DFT results

LDA predicts that orthorhombic IrPtSi2 in Pmn21, No. 31 (-2.25% uniaxial strain parallel to [010]) has a density of states within about 0.2 eV of the Fermi energy of 0.131 states/eV per atom.

PET-OMat-S (machine-learned potential) gives Ruddlesden–Popper Sr3Ti2O7 (-0.8% uniaxial strain parallel to [110]) an atomic volume of 13.2 Å^3/atom. In the lab, unstrained Sr3Ti2O7 (I4/mmm) shows a volume of 12.92 Å³/atom (diffraction).